Formula  Symmetry  Case  Method  Result  measured
InGaN2  P3m1  biaxially strained by -1.2% in the (0001) plane  GGA-PBEsol  lattice parameter a 3.311 angstrom; unit cell dimension c 5.533 angstrom; density 6.721 g cm⁻³; mean NN distance 1.984 angstrom; shortest N–neighbor distance in the first coordination shell 1.921 angstrom; first-shell N bond distance (max.) 2.160 angstrom  -
4H-Ag  P63/mmc  -  MACE-MPA-0 (machine-learned potential)  atomic volume 18.0 A^3/atom  volume 18.04 Å³/atom (diffraction)